[SevenNet-l3i5+D3(BJ) (machine-learned potential)] Sr2Zr2OSe5 (Amm2), at 4.5 gigapascals: atomic volume = 23 Å³ per atom
[PBEsol] monoclinic hafnium dioxide (P2_1/c): atomic volume = 11 Å³ per atom [experiment: volume = 11.53 Å³/atom (diffraction)]